Relaxed structures from a DFT study of interstitial Ru in MgF2 (P42/mnm)

They can include metastable forms and reference structures, such as a clean host or a free molecule. Learned potentials proposed many of the starting structures, and made any amorphous part.

A periodic cell (F52Mg26Ru, charge -3, atomic moments summing to 1 μB), relaxed in r2SCAN with forces of up to 0.17 eV/Å left:
79
Lattice="9.2388 0 -3.0447 0 4.6194 -9.1341 4.6194 9.2388 0" pbc="T T T"
F 8.286 9.928 -10.752
F 8.199 5.414 -10.669
Mg 6.92 6.898 -10.67
F 10.24 12.964 -10.724
F 10.306 8.372 -10.637
Mg 11.552 11.539 -10.64
F 8.229 12.077 -9.437
F 3.293 8.132 -9.299
Mg 4.444 4.622 -9.17
F 5.947 6.002 -9.235
Mg 9.211 9.174 -9.153
Mg 4.747 9.409 -9.194
F 6.084 10.768 -9.168
Mg 9.204 4.575 -9.144
F 7.827 7.748 -9.129
F 10.628 10.595 -9.13
F 12.376 12.431 -9.073
F 10.364 6.134 -8.948
Ru 2.151 5.056 -8
F 5.557 3.775 -7.65
F 5.747 8.662 -7.683
F 8.219 5.451 -7.62
Mg 6.671 6.802 -7.558
Mg 11.477 6.932 -7.628
Mg 2.87 7.323 -7.593
F 10.087 8.348 -7.56
F 3.702 10.128 -7.61
F 8.292 10.109 -7.648
F 13.002 10.233 -7.596
Mg 11.475 11.559 -7.593
Mg 7.13 11.756 -7.573
F 5.086 12.569 -7.573
F 4.679 6.688 -7.076
Mg 4.301 4.716 -6.309
F 7.845 3.154 -6.059
Mg 9.178 4.609 -6.11
F 10.587 6.009 -6.113
F 7.77 7.775 -6.114
Mg 9.127 9.237 -6.108
Mg 4.728 9.331 -6.082
F 10.567 10.619 -6.114
F 6.093 10.691 -6.028
F 6.315 5.665 -5.891
F 3.13 8.145 -5.86
F 3.563 2.883 -5.807
F 10.242 3.775 -4.671
F 12.713 9.957 -4.687
Mg 6.881 2.276 -4.584
Mg 6.97 6.837 -4.561
Mg 11.506 6.87 -4.615
F 5.558 8.299 -4.587
F 10.124 8.27 -4.645
Mg 2.338 2.279 -4.47
F 0.896 3.679 -4.541
F 5.563 3.657 -4.456
F 3.672 5.545 -4.546
F 8.44 5.503 -4.497
F 8.255 9.972 -4.514
F 9.97 1.669 -3.41
F 6.014 1.357 -3.078
F 7.843 3.146 -3.072
Mg 9.333 4.455 -3.067
Mg 4.613 4.584 -3.092
F 6.016 5.999 -3.06
F 7.895 7.742 -3.086
F 3.187 7.8 -3.087
F 12.364 7.78 -3.126
Mg 9.299 9.144 -3.087
Mg 4.586 9.208 -3.078
Mg 13.738 9.171 -3.108
F 1.371 1.357 -3.021
F 3.222 3.193 -2.971
F 10.652 5.974 -3.041
F 3.746 0.876 -1.75
F 3.776 5.615 -1.596
Mg 6.975 6.87 -1.582
F 5.487 8.256 -1.619
F 5.599 3.767 -1.542
Mg 2.311 2.182 -1.373

A periodic cell (F52Mg26Ru, charge -2, atomic moments summing to 1.9 μB), relaxed in r2SCAN with forces of up to 0.33 eV/Å left:
79
Lattice="9.2388 0 -3.0447 0 4.6194 -9.1341 4.6194 9.2388 0" pbc="T T T"
F 8.308 5.599 -10.658
Mg 6.919 6.997 -10.679
F 10.156 8.455 -10.678
Mg 11.547 11.65 -10.66
F 10.302 13.18 -10.598
F 8.076 9.83 -10.466
Mg 9.242 4.739 -9.163
F 10.599 6.189 -9.159
F 3.251 7.865 -9.173
F 10.477 10.78 -9.229
F 7.84 3.308 -9.122
Mg 4.601 4.715 -9.145
F 1.391 6.074 -9.06
F 5.976 6.124 -9.13
F 7.907 7.758 -9.084
Mg 9.255 9.21 -9.093
Mg 4.612 9.295 -9.139
F 6.035 10.655 -9.077
F 7.892 12.475 -9.107
F 12.613 10.136 -7.905
F 5.459 3.779 -7.654
Mg 2.286 7.031 -7.656
Mg 11.442 11.629 -7.659
F 0.921 3.794 -7.608
F 3.682 5.596 -7.603
F 8.345 5.581 -7.6
Mg 6.915 6.956 -7.619
F 5.515 8.364 -7.642
F 10.195 8.406 -7.569
F 3.706 10.227 -7.648
F 8.333 10.167 -7.612
Mg 6.934 11.607 -7.611
F 6.056 5.969 -6.161
F 3.159 7.917 -6.188
F 6.036 10.657 -6.185
Ru 9.325 1.965 -6.114
F 3.241 3.243 -6.105
F 7.55 3.465 -6.091
Mg 4.591 4.657 -6.103
Mg 9.35 4.678 -6.096
F 10.695 6.143 -6.097
F 7.843 7.891 -6.13
Mg 4.572 9.335 -6.127
Mg 9.239 9.306 -6.074
F 10.575 10.736 -6.112
F 5.309 8.043 -4.898
F 1.089 4 -4.714
F 8.331 5.608 -4.66
Mg 6.934 6.942 -4.655
F 5.472 3.795 -4.551
F 3.724 5.608 -4.594
Mg 2.377 7.04 -4.59
Mg 11.623 7.035 -4.566
F 10.139 8.365 -4.569
F 8.41 10.255 -4.601
Mg 2.273 2.319 -4.521
Mg 6.8 2.362 -4.52
F 10.208 3.971 -4.399
F 8.033 0.903 -4.323
F 7.134 8.443 -3.397
Mg 9.236 0.082 -3.073
F 7.791 3.325 -3.078
F 10.826 6.045 -3.06
F 6.061 6.098 -3.065
Mg 5.215 8.791 -3.109
F 5.861 1.505 -2.983
F 3.297 3.305 -3.018
Mg 4.627 4.695 -3.038
Mg 9.182 4.903 -2.986
F 3.376 7.842 -3.045
F 12.496 7.893 -3.011
Mg 9.091 9.126 -3.019
F 8.696 7.08 -2.569
Mg 2.229 2.349 -1.578
F 3.637 0.885 -1.502
F 5.565 3.811 -1.51
F 3.772 5.622 -1.535
Mg 7.069 6.867 -1.483
F 5.566 8.157 -1.316

A periodic cell (F52Mg26Ru, charge -3, atomic moments summing to 1.1 μB), relaxed in r2SCAN with forces of up to 0.41 eV/Å left:
79
Lattice="9.2388 0 -3.0447 0 4.6194 -9.1341 4.6194 9.2388 0" pbc="T T T"
F 8.291 5.591 -10.667
Mg 6.915 6.997 -10.674
F 10.195 8.521 -10.682
Mg 11.542 11.649 -10.656
F 10.286 13.19 -10.622
F 8.062 9.804 -10.456
Mg 9.274 4.75 -9.174
F 10.526 6.324 -9.218
F 3.283 7.844 -9.177
F 10.467 10.803 -9.22
F 12.46 12.563 -9.162
Mg 4.593 4.712 -9.148
F 5.974 6.12 -9.127
F 7.919 7.74 -9.078
Mg 9.268 9.205 -9.089
Mg 4.606 9.293 -9.135
F 6.027 10.653 -9.075
F 7.902 12.456 -9.123
F 1.379 6.083 -9.034
F 12.564 10.078 -7.916
F 5.481 3.787 -7.678
Mg 2.302 7.062 -7.674
F 0.948 3.816 -7.629
F 8.367 5.547 -7.598
F 3.671 5.579 -7.597
Mg 6.936 6.929 -7.613
F 5.532 8.353 -7.643
F 8.308 10.142 -7.631
F 3.686 10.193 -7.636
Mg 6.936 11.609 -7.617
Mg 11.504 11.647 -7.648
F 10.192 8.416 -7.546
F 6.054 5.957 -6.164
F 3.198 7.885 -6.184
F 6.014 10.658 -6.213
F 3.29 3.196 -6.149
Mg 4.599 4.624 -6.1
Mg 9.492 4.573 -6.143
F 10.709 6.178 -6.065
F 7.843 7.88 -6.127
Mg 4.575 9.329 -6.109
Mg 9.2 9.333 -6.063
F 10.534 10.752 -6.127
Ru 9.257 1.953 -6.048
F 7.492 3.457 -6.049
F 5.354 8.057 -4.888
F 1.376 4.287 -4.843
F 8.361 5.582 -4.695
Mg 6.947 6.904 -4.654
F 3.757 5.62 -4.601
Mg 2.367 7.021 -4.593
Mg 11.651 7.089 -4.566
F 10.11 8.387 -4.556
F 8.325 10.259 -4.595
Mg 6.793 2.332 -4.515
Mg 2.065 2.393 -4.491
F 5.461 3.778 -4.533
F 10.279 4.011 -4.313
F 12.447 9.974 -4.262
F 7.166 8.394 -3.365
Mg 9.226 0.1 -3.114
F 7.8 3.296 -3.069
F 6.085 6.047 -3.073
F 10.843 6.09 -3.071
F 3.397 7.841 -3.065
Mg 5.265 8.874 -3.105
F 5.794 1.548 -2.952
F 3.28 3.285 -2.994
Mg 4.606 4.675 -3.034
Mg 9.19 4.936 -2.995
F 12.557 7.842 -2.973
Mg 9.063 9.167 -3.027
F 8.707 7.028 -2.561
Mg 2.143 2.333 -1.601
F 3.599 0.872 -1.487
F 5.573 3.82 -1.497
F 3.781 5.628 -1.534
Mg 7.059 6.85 -1.496
F 5.566 8.134 -1.324

A periodic cell (F128Mg64Ru, charge +2), relaxed in r2SCAN:
193
Lattice="-9.2388 -9.2388 0 9.2388 -9.2388 0 0 -9.2388 12.1788" pbc="T T T"
F -1.365 -15.298 0
Mg -0.026 -13.822 0
Mg 4.618 -13.845 -0.001
F -3.253 -12.419 -0.001
F 1.384 -12.446 -0.001
F -5.758 -10.9 0.001
F 3.236 -10.655 -0.001
F -1.483 -10.594 0
Mg -4.22 -9.343 0
Mg 4.629 -9.251 0
Ru -6.929 -9.24 0.001
Mg -0.009 -9.226 0
Mg 8.841 -9.134 0
F 6.104 -7.884 0
F -3.185 -7.788 -0.001
F 1.384 -7.821 0
F -6.031 -6.05 0
F -1.391 -6.004 0
F 3.236 -6.031 0
Mg 4.647 -4.656 -0.001
Mg 0.001 -4.632 0
F -3.229 -3.234 0
F 1.412 -3.189 0
F -1.435 -1.45 0
F -8.249 -10.077 1.391
F -5.609 -8.4 1.391
F -3.684 -14.762 1.518
F 0.898 -14.685 1.54
F -5.516 -13.033 1.541
F -0.934 -12.954 1.518
F 3.682 -12.983 1.525
Mg 6.904 -11.589 1.538
Mg 2.302 -11.54 1.519
F 5.555 -10.15 1.522
F 0.892 -10.149 1.506
F -0.937 -8.328 1.522
F 3.729 -8.327 1.507
Mg -2.286 -6.888 1.538
Mg 2.317 -6.936 1.52
F -3.722 -5.527 1.518
F 0.938 -5.494 1.525
F -0.898 -3.711 1.519
F -0.942 -17.562 1.616
Mg -2.328 -16.139 1.553
Mg 2.293 -15.975 1.595
Mg -6.91 -11.742 1.594
Mg -2.29 -11.578 1.553
F -3.675 -10.154 1.615
F 1.43 -17.075 2.99
F 1.384 -12.441 3.041
F 7.9 -10.654 3.01
F -6.048 -10.642 2.99
F 3.229 -10.642 3.028
Mg -0.002 -9.24 3.036
Mg 4.622 -9.236 3.036
F -3.281 -7.824 3.009
F 1.39 -7.834 3.029
F 3.236 -6.035 3.042
Mg -0.002 -18.45 3.113
F -3.225 -17.062 3.057
F 3.259 -15.269 3.085
F -1.395 -15.249 3.058
Mg -4.593 -13.896 3.073
Mg -0.025 -13.82 3.073
Mg 4.634 -13.839 3.061
F -3.223 -12.467 3.058
F 6.027 -12.458 3.053
F -7.878 -12.448 3.084
F -1.393 -10.655 3.057
Mg -4.616 -9.268 3.112
F -1.408 -6.02 3.054
Mg -0.015 -4.638 3.061
F 5.553 -10.141 4.544
F -0.933 -8.335 4.544
F 0.936 -19.364 4.568
F -0.903 -17.557 4.592
F 3.685 -17.592 4.568
Mg -2.31 -16.164 4.588
Mg 2.31 -16.168 4.605
F -3.699 -14.768 4.59
F 0.914 -14.774 4.552
F 5.53 -14.765 4.567
F 8.327 -12.952 4.568
F -5.532 -12.942 4.552
F -0.919 -12.949 4.59
F 3.702 -12.946 4.563
Mg -2.308 -11.553 4.588
Mg -6.929 -11.55 4.604
Mg 2.309 -11.541 4.552
Mg 6.946 -11.543 4.567
F -3.714 -10.16 4.593
F 0.917 -10.138 4.555
F 3.703 -8.338 4.555
Mg -2.327 -6.934 4.567
Mg 2.31 -6.935 4.553
F 0.917 -5.531 4.564
F 1.396 -21.696 6.103
F -1.388 -19.873 6.08
Mg -0.001 -18.473 6.122
Mg 4.621 -18.483 6.122
F -3.231 -17.082 6.098
F 1.393 -17.076 6.1
F -6.016 -15.26 6.077
F -1.392 -15.268 6.103
F 3.223 -15.26 6.103
Mg 0.005 -13.868 6.094
Mg -4.624 -13.848 6.095
Mg 4.615 -13.849 6.084
F 1.396 -12.456 6.076
F -3.226 -12.449 6.103
F 6.012 -12.448 6.075
F -6.012 -10.641 6.099
F -1.388 -10.635 6.099
F 3.226 -10.64 6.078
Mg -0.001 -9.234 6.057
Mg 4.62 -9.243 6.056
F -3.232 -7.843 6.08
F 1.393 -7.837 6.079
F -1.394 -6.029 6.075
Mg 0.003 -4.629 6.084
F -0.921 -22.187 7.588
Mg -2.309 -20.791 7.59
Mg 2.309 -20.78 7.625
F -3.716 -19.399 7.585
F 0.916 -19.378 7.623
F -5.555 -17.592 7.61
F -0.934 -17.575 7.635
F 3.701 -17.579 7.623
Mg -6.93 -16.167 7.574
Mg -2.327 -16.173 7.612
Mg 2.31 -16.175 7.626
Mg 6.928 -16.165 7.59
F -8.327 -14.775 7.626
F -3.708 -14.764 7.611
F 0.917 -14.77 7.615
F 5.539 -14.768 7.588
F -0.912 -12.952 7.61
F -5.537 -12.946 7.616
F 3.706 -12.943 7.626
Mg -2.293 -11.544 7.612
Mg 2.31 -11.549 7.573
F -3.686 -10.142 7.635
F 0.936 -10.125 7.61
F -0.903 -8.318 7.587
Mg -0.027 -23.059 9.105
F -3.224 -21.705 9.12
F 1.382 -21.68 9.136
F -1.394 -19.893 9.121
F 3.229 -19.882 9.15
Mg -4.617 -18.506 9.066
Mg -0.002 -18.479 9.143
Mg 4.621 -18.476 9.143
F 6.013 -17.062 9.122
F -5.98 -15.269 9.094
F -1.408 -15.258 9.124
F 3.237 -15.275 9.136
F 7.843 -15.25 9.121
Mg -0.016 -13.876 9.117
Mg 4.645 -13.897 9.105
Mg -4.605 -13.839 9.117
F -3.212 -12.458 9.125
F 1.359 -12.446 9.093
Mg -0.002 -9.211 9.066
F -7.809 -17.076 9.188
F -3.281 -17.063 9.168
F 1.39 -17.074 9.15
F -1.338 -10.655 9.169
F 3.19 -10.643 9.188
F 0.897 -23.923 10.636
Mg -2.291 -20.816 10.625
F -3.676 -19.392 10.562
F 8.296 -17.563 10.563
Mg -2.285 -16.127 10.64
Mg 6.911 -16.139 10.626
Mg -6.947 -15.975 10.584
F 3.722 -13.033 10.637
Mg 2.327 -11.743 10.584
Mg -2.334 -11.589 10.641
F -0.935 -22.193 10.66
F 3.681 -22.222 10.653
Mg 2.301 -20.78 10.658
F 0.891 -19.388 10.672
F 5.556 -19.388 10.656
F -0.936 -17.566 10.656
F 3.728 -17.567 10.672
Mg 2.317 -16.175 10.659
F -3.722 -14.766 10.66
F 5.555 -14.762 10.66
F 0.938 -14.733 10.652
F -0.898 -12.95 10.66
F -5.609 -17.64 10.787
F 0.99 -10.078 10.788
F 1.14 -26.058 12.177

A periodic cell (F128Mg64Ru, atomic moments summing to 1.9 μB), relaxed in r2SCAN with forces of up to 0.12 eV/Å left:
193
Lattice="-9.2388 -9.2388 0 9.2388 -9.2388 0 0 -9.2388 12.1788" pbc="T T T"
F 3.211 -15.227 0
F -3.229 -12.451 0.003
F 1.396 -12.449 0
F -5.728 -10.991 0.02
F 7.732 -10.681 0.001
F 3.218 -10.64 -0.001
Ru -6.925 -9.24 0
Mg -4.392 -9.198 0.004
Mg 0.002 -9.233 0
Mg 4.617 -9.244 -0.001
F 1.402 -7.837 0.001
F 6.027 -7.849 0
F -1.387 -5.995 0.001
F 3.224 -6.028 -0.001
Mg -4.618 -4.621 -0.001
Mg -0.001 -4.617 0
Mg 4.607 -4.611 0.001
F -3.233 -3.243 -0.001
F 1.409 -3.25 0
Mg -2.314 -16.155 1.523
F -3.703 -14.769 1.517
F -0.912 -12.949 1.516
F 3.709 -12.95 1.527
Mg -2.299 -11.561 1.527
Mg 6.894 -11.577 1.548
Mg 2.309 -11.548 1.523
F 5.511 -10.161 1.527
F 0.909 -10.149 1.519
F -0.892 -8.317 1.527
F 3.712 -8.328 1.52
Mg -2.277 -6.903 1.548
Mg 2.312 -6.928 1.524
F -3.706 -5.53 1.532
F 0.911 -5.527 1.528
F -0.913 -3.71 1.534
F -0.958 -17.594 1.554
Mg 2.321 -16.095 1.551
F 0.936 -14.694 1.56
F -5.558 -13.034 1.567
Mg -6.941 -11.635 1.56
F -8.5 -10.331 1.638
F -3.653 -10.123 1.558
F -5.351 -8.157 1.636
F -3.226 -17.069 3.046
F 1.397 -17.086 3.029
F -1.397 -15.255 3.044
F -3.221 -12.464 3.044
F -6.015 -10.636 3.032
F 3.22 -10.635 3.043
Mg 0.002 -9.241 3.045
Mg 4.618 -9.236 3.045
F 1.401 -7.842 3.042
Mg -0.026 -18.489 3.076
F 3.2 -15.22 3.086
Mg -4.61 -13.882 3.061
Mg 4.615 -13.86 3.055
Mg -0.005 -13.839 3.058
F -7.82 -12.504 3.094
F 6.008 -12.475 3.064
F 1.395 -12.44 3.054
F -1.389 -10.648 3.05
F 7.782 -10.633 3.073
Mg -4.589 -9.233 3.079
F -3.162 -7.847 3.075
F -1.39 -6.005 3.065
F 3.227 -6.041 3.057
Mg 0.002 -4.622 3.056
F 0.909 -19.394 4.581
F -0.909 -17.564 4.582
F 3.711 -17.564 4.58
Mg -2.304 -16.167 4.565
Mg 2.297 -16.174 4.572
F -3.702 -14.775 4.577
F 0.902 -14.77 4.571
F 5.53 -14.773 4.572
F -5.518 -12.948 4.572
F -0.913 -12.944 4.575
F 3.713 -12.939 4.574
F 8.327 -12.944 4.573
Mg -2.311 -11.552 4.565
Mg 6.914 -11.553 4.583
Mg -6.916 -11.545 4.576
Mg 2.315 -11.542 4.568
F -3.707 -10.155 4.586
F 5.517 -10.152 4.57
F 0.916 -10.147 4.565
F -0.897 -8.325 4.57
F 3.706 -8.33 4.565
Mg -2.296 -6.925 4.584
Mg 2.305 -6.936 4.568
F 0.905 -5.54 4.576
F -1.406 -19.876 6.095
F 3.221 -19.87 6.09
Mg 0 -18.484 6.098
Mg 4.619 -18.471 6.099
F -3.213 -17.078 6.084
F 1.398 -17.084 6.089
F -6.025 -15.258 6.086
F -1.394 -15.252 6.081
F 3.213 -15.26 6.09
F 7.841 -15.251 6.097
Mg -9.236 -13.853 6.088
Mg -4.622 -13.863 6.09
Mg 0.005 -13.853 6.09
Mg 4.614 -13.863 6.088
F -7.833 -12.457 6.093
F -3.221 -12.466 6.081
F 1.406 -12.455 6.088
F 6.013 -12.463 6.097
F -1.403 -10.638 6.083
F 3.221 -10.631 6.088
Mg 0 -9.244 6.079
Mg 4.62 -9.231 6.08
F -3.216 -7.839 6.096
F 1.398 -7.845 6.088
F -0.917 -22.18 7.601
Mg -2.316 -20.787 7.613
Mg 2.314 -20.779 7.611
F -3.71 -19.39 7.596
F 0.914 -19.385 7.614
F -5.529 -17.56 7.597
F -0.897 -17.563 7.608
F 3.703 -17.57 7.613
Mg -6.943 -16.171 7.603
Mg -2.294 -16.162 7.595
Mg 2.305 -16.173 7.61
Mg 6.931 -16.164 7.613
F -8.341 -14.768 7.607
F -3.707 -14.772 7.606
F 0.907 -14.776 7.604
F 5.532 -14.772 7.603
F -5.524 -12.936 7.602
F -0.91 -12.943 7.606
F 3.717 -12.946 7.607
Mg -2.323 -11.552 7.594
Mg 2.322 -11.542 7.606
F -3.723 -10.153 7.608
F 0.909 -10.151 7.598
F -0.912 -8.322 7.593
Mg -0.01 -23.073 9.118
F -3.223 -21.7 9.134
F 1.391 -21.675 9.121
F -1.393 -19.885 9.132
F 3.218 -19.874 9.137
Mg -4.593 -18.465 9.102
Mg 0.001 -18.479 9.133
Mg 4.617 -18.475 9.133
F -7.843 -17.08 9.147
F -3.162 -17.084 9.105
F 1.4 -17.08 9.136
F 6.007 -17.068 9.128
F 3.225 -15.277 9.124
F 7.84 -15.252 9.135
F -6.038 -15.212 9.085
F -1.388 -15.241 9.114
Mg -4.622 -13.855 9.122
Mg 0.004 -13.856 9.123
Mg 4.625 -13.877 9.12
F -3.23 -12.472 9.114
F 1.419 -12.496 9.092
F -1.457 -10.63 9.104
F 3.222 -10.63 9.149
Mg -0.03 -9.244 9.099
F -5.359 -17.385 10.541
F 0.732 -10.319 10.543
F 0.938 -23.922 10.611
F -3.662 -19.361 10.624
F 8.272 -17.593 10.62
Mg -6.917 -16.082 10.619
Mg -2.275 -16.139 10.631
F -3.706 -14.767 10.645
F 3.683 -13.022 10.617
F -0.913 -12.947 10.646
Mg -2.343 -11.574 10.631
Mg 2.299 -11.621 10.627
F -0.917 -22.186 10.661
F 3.707 -22.189 10.65
Mg -2.306 -20.799 10.655
Mg 2.306 -20.788 10.655
F 0.907 -19.388 10.659
F 5.51 -19.399 10.651
F -0.892 -17.555 10.652
F 3.71 -17.567 10.659
Mg 2.31 -16.168 10.655
Mg 6.918 -16.156 10.651
F 0.91 -14.767 10.651
F 5.531 -14.767 10.662
F 1.107 -25.962 12.158
F -1.391 -24.503 12.175
Mg 0.011 -23.104 12.177
F -1.409 -19.867 12.177
Mg 9.01 -18.518 12.175
F -3.114 -17.035 12.177

A periodic cell (F128Mg64Ru, charge -2, atomic moments summing to 1.9 μB), relaxed in r2SCAN with forces of up to 0.12 eV/Å left:
193
Lattice="-9.2388 -9.2388 0 9.2388 -9.2388 0 0 -9.2388 12.1788" pbc="T T T"
F -1.448 -15.207 0.024
Mg -0.021 -13.821 0.022
F 1.363 -12.384 0.037
F -1.368 -10.688 0.028
Mg -4.603 -9.238 0.012
Mg 4.604 -9.234 0.004
F -3.258 -7.784 0.038
Mg -0.003 -4.642 0.001
F -1.387 -1.459 0.047
F 1.398 -17.099 0.105
F -5.941 -10.711 0.061
F 5.866 -7.745 0.071
F 3.25 -6.159 0.091
Mg 4.6 -4.703 0.073
F 1.414 -3.296 0.071
Mg -2.309 -16.18 1.525
Mg 2.313 -16.155 1.513
F 0.905 -14.747 1.537
F 3.688 -12.95 1.501
Mg -6.944 -11.564 1.527
Mg -2.346 -11.566 1.508
Mg 6.923 -11.567 1.52
Mg 2.303 -11.531 1.521
F -8.335 -10.164 1.547
F 5.528 -10.153 1.52
F -3.695 -10.135 1.545
F 0.91 -10.126 1.529
F -5.533 -8.336 1.539
F -0.94 -8.337 1.51
Mg 2.272 -6.991 1.547
Mg -2.319 -6.911 1.521
F 0.892 -5.571 1.532
F -3.707 -5.5 1.523
F -0.93 -3.744 1.529
F -0.939 -17.585 1.554
F -3.696 -14.766 1.592
F -5.552 -12.992 1.57
F -0.951 -12.957 1.55
F 3.653 -8.402 1.557
Mg -0.005 -18.482 3.033
F 1.385 -17.072 3.04
F 3.209 -15.253 3.046
Mg -0.018 -13.867 3.046
Mg 4.597 -13.843 3.023
F -3.263 -12.468 3.037
F 1.378 -12.464 3.024
F 5.998 -12.449 3.036
F -6.017 -10.653 3.04
F -1.434 -10.661 3.026
F 3.219 -10.658 3.041
F 7.831 -10.65 3.05
Mg -0.043 -9.25 3.034
Mg 4.62 -9.259 3.049
Mg -4.635 -9.232 3.042
F -3.253 -7.813 3.037
F -1.415 -6.011 3.039
Mg 0 -4.63 3.036
F -3.231 -17.089 3.051
F -1.407 -15.274 3.055
Mg -4.647 -13.882 3.079
F -7.849 -12.464 3.055
F 1.365 -7.855 3.058
F 3.208 -6.052 3.051
F 3.654 -17.595 4.55
F 0.87 -14.806 4.549
F 5.509 -14.733 4.531
F 3.697 -12.935 4.533
F 8.318 -12.94 4.534
Mg -2.361 -11.576 4.546
Mg 2.269 -11.548 4.54
F 0.853 -10.175 4.521
F -0.97 -8.314 4.5
F 3.718 -8.344 4.548
F 0.904 -5.525 4.546
F 0.915 -19.369 4.557
F -0.915 -17.578 4.561
Mg -2.317 -16.182 4.569
Mg 2.285 -16.179 4.556
F -3.711 -14.776 4.581
F -5.547 -12.959 4.583
F -0.945 -12.976 4.56
Mg 6.917 -11.556 4.563
Mg -6.927 -11.534 4.557
F -3.748 -10.151 4.551
F 5.525 -10.163 4.565
Mg -2.341 -6.903 4.562
Mg 2.306 -6.942 4.58
F 1.372 -21.626 6.043
F 5.847 -16.967 6.014
F 1.442 -12.592 5.995
F 3.201 -10.654 6.036
F -1.505 -10.639 5.988
F 1.393 -7.894 5.984
F -1.404 -19.88 6.075
Mg -0.008 -18.481 6.086
Mg 4.605 -18.473 6.083
F -3.204 -17.113 6.067
F 1.379 -17.075 6.09
F -6.002 -15.295 6.081
F -1.413 -15.291 6.098
F 3.189 -15.263 6.058
F 7.772 -15.187 6.065
Mg -4.64 -13.879 6.112
Mg -0.025 -13.894 6.08
Mg 4.586 -13.854 6.066
Mg 9.233 -13.83 6.058
F -3.246 -12.47 6.094
F 6.019 -12.475 6.072
F -6.017 -10.638 6.085
Mg -0.089 -9.202 6.06
Mg 4.608 -9.248 6.093
F 0.646 -10.512 7.277
F -1.26 -8.358 7.316
F -8.188 -14.57 7.481
Mg 2.272 -11.599 7.517
F -0.864 -22.152 7.583
Mg -2.296 -20.813 7.608
Mg 2.299 -20.791 7.601
F -3.739 -19.458 7.591
F 0.918 -19.368 7.603
F -0.919 -17.577 7.605
F 3.673 -17.591 7.605
F -5.437 -17.535 7.578
Mg -2.359 -16.212 7.628
Mg 2.31 -16.167 7.611
Mg 6.793 -16.113 7.583
F -3.681 -14.752 7.606
F 0.897 -14.781 7.612
F 5.415 -14.732 7.602
F -0.918 -12.976 7.592
F -5.532 -12.936 7.612
F 3.663 -12.95 7.556
Mg -2.267 -11.506 7.597
F -3.709 -10.133 7.608
Mg -6.968 -16.241 7.67
F 2.498 -10.123 8.781
Mg 0.054 -23.09 9.131
F -3.054 -21.819 9.111
F 1.391 -21.641 9.131
F -1.388 -19.873 9.111
F 3.222 -19.88 9.13
Mg -0.005 -18.473 9.132
Mg 4.613 -18.483 9.133
F -3.255 -17.123 9.128
F 1.39 -17.07 9.139
F 5.921 -17.026 9.136
F -1.408 -15.291 9.132
F 3.218 -15.265 9.108
F 7.572 -15.044 9.125
Mg -0.016 -13.874 9.135
Mg -4.599 -13.845 9.133
F 1.41 -12.46 9.124
F -3.209 -12.423 9.123
F -1.273 -10.729 9.144
Mg 0.572 -9.77 9.084
Ru 0.12 -7.364 9.122
Mg -4.759 -18.689 9.159
F -5.908 -15.27 9.151
Mg 4.56 -13.719 9.186
F -5.123 -20.649 9.664
Mg -2.319 -20.785 10.642
Mg -6.987 -16.239 10.6
Mg -2.355 -16.214 10.642
F -0.889 -22.151 10.671
F 3.715 -22.167 10.658
Mg 2.299 -20.791 10.66
F 0.912 -19.376 10.652
F 5.537 -19.376 10.663
F -5.55 -17.669 10.682
F -0.926 -17.583 10.661
F 3.676 -17.596 10.653
Mg 2.331 -16.15 10.663
Mg 6.832 -16.141 10.681
F 0.904 -14.787 10.654
F -3.668 -14.738 10.656
F 5.472 -14.744 10.688
F -0.918 -12.983 10.663
Mg 2.459 -11.664 10.689
Mg -2.273 -11.523 10.656
F 1.041 -23.802 10.783
F -3.493 -19.224 10.756
F 3.452 -13.334 10.832
F 8.008 -17.633 10.945
F 0.939 -10.407 10.882
F -3.277 -21.701 12.166
F 6.005 -21.696 12.17
F 3.222 -19.878 12.177
Mg -0.017 -18.492 12.172
F 1.368 -17.089 12.169
F -5.984 -15.302 12.172
F -1.398 -15.282 12.168
Mg -4.629 -13.872 12.157
Mg -0.005 -9.234 12.155
